We ran PBEsol on Nb₂CN in P4/mmm (+0.5% biaxial strain in the (001) plane) and found that its volume is 10.8 Å³/atom. When TaVC₂ in R3̄m is calculated with PBE, the volume is 10.2 Å³/atom. When SnHfS₂Se₂ in P3m1 (-2.4% biaxial strain in the (0001) plane) is calculated with LDA, the volume is 22.0 Å³/atom. We ran GFN1-xTB (tight binding) on zincblende SiGe and found that its volume is 23.1 Å³/atom. We ran CHGNet 0.3.0 (machine-learned potential) on vacancy-ordered double perovskite SnCs₂Cl₆ in Fm3̄m (-3% biaxial strain in the (001) plane) and found that its volume is 34.0 Å³/atom. When unstrained SnCs2Cl6 (Fm-3m) is measured, the volume is 30.78 Å³/atom (diffraction). When Al₆ZnSiN₈ in Pm (+0.75% biaxial strain in the (010) plane) is calculated with PBE, the volume is 10.8 Å³/atom. We ran r2SCAN on Al₈Cu₂PtRu in C222 (-0.75% biaxial strain in the (001) plane) and found that its volume is 15.0 Å³/atom. When NbTaO₅ in Pmn2₁ (-3% biaxial strain in the (001) plane) is calculated with PET-OMat-S (machine-learned potential), the volume is 13.9 Å³/atom. When Mo₂SeTe₃ in P3m1 is calculated with CHGNet 0.3.0+D3(BJ) (machine-learned potential), the volume is 23.2 Å³/atom. We ran PBE on ZnSrF₄ in P4/mmm and found that its volume is 13.8 Å³/atom. Experiment gives ZnSrF4 (I41/a) a volume of 14.42 Å³/atom (diffraction). We ran PBE on CaCu5-type Ni₅La in P6/mmm and found that its volume is 14.4 Å³/atom. Experimentally, it has a volume of 14.42 Å³/atom (diffraction). When Ir₂LiNaO₄ in P2/m (-2.4% biaxial strain in the (010) plane) is calculated with PBE, the volume is 10.5 Å³/atom. When Cd5S3Se2 in R3m (-0.75% uniaxial strain along [0001]) is calculated with Stillinger-Weber (force field), the volume is 25.8 Å³/atom. We ran PBE on ZrSi2 in Fddd and found that its volume is 16.7 Å³/atom. Measurements on ZrSi2 (Cmcm) find a volume of 16.79 Å³/atom (diffraction). When Pb₄C₃Ge in R3m is calculated with r2SCAN+rVV10, the volume is 21.4 Å³/atom. When Hf3SiO8 in P2/m (at 3 GPa) is calculated with PET-MAD-S 1.6+D3(BJ) (machine-learned potential), the volume is 11.1 Å³/atom. We ran CHGNet 0.3.0 (machine-learned potential) on TiWO5 in I4mm (at 3 GPa) and found that its volume is 17.2 Å³/atom. We ran PBE+U on EuPdIn4 in Cmcm and found that its volume is 25.1 Å³/atom. We ran SevenNet-l3i5 (machine-learned potential) on Al₂NiTi in P3m1 and found that its volume is 14.9 Å³/atom. When CrPrTeO₆ in P3̄1c is calculated with PBE+U, the volume is 13.6 Å³/atom. We ran PET-OMAD-S+D3(BJ) (machine-learned potential) on InSc₃YN₅ in Cm and found that its volume is 11.8 Å³/atom. We ran WC on cubic ReO3 in Pm-3m (+1.5% biaxial strain in the (110) plane) and found that its volume is 13.5 Å³/atom. Experiment gives unstrained ReO3 (Pm-3m) a volume of 13.02 Å³/atom (diffraction). We ran WC on SnPbAu₂O₄ in P3̄m1 and found that its volume is 17.1 Å³/atom. When InBC in P6₃/mmc is calculated with PBE, the volume is 12.7 Å³/atom. We ran PBE on AlGaSb₂ in P4̄m2 (+2% uniaxial strain along [110]) and found that its volume is 30.3 Å³/atom. When PbGeP₂ in I4̄2d is calculated with PET-OMAD-S (machine-learned potential), the volume is 23.5 Å³/atom. We ran PBEsol on Na4AgAlSn2 in C2/m (+2% uniaxial strain along [001]) and found that its volume is 26.2 Å³/atom. We ran PET-MAD-S 1.6 (machine-learned potential) on Zr₂Hf₂S₇Se in Cm and found that its volume is 23.9 Å³/atom. We ran PBE on GeSi₅N₈ in Pm (-2.4% biaxial strain in the (001) plane) and found that its volume is 10.6 Å³/atom. When MoMnAs₂Cl₂ in Cm is calculated with rev-vdW-DF2, the volume is 19.4 Å³/atom. We ran MACE-MPA-0 (machine-learned potential) on Pb3Sn2S2Se3 in R3m (+3% biaxial strain in the (001) plane) and found that its volume is 28.9 Å³/atom. We ran PBEsol on collapsed tetragonal Fe₂CaAs₂ in I4/mmm and found that its volume is 15.7 Å³/atom.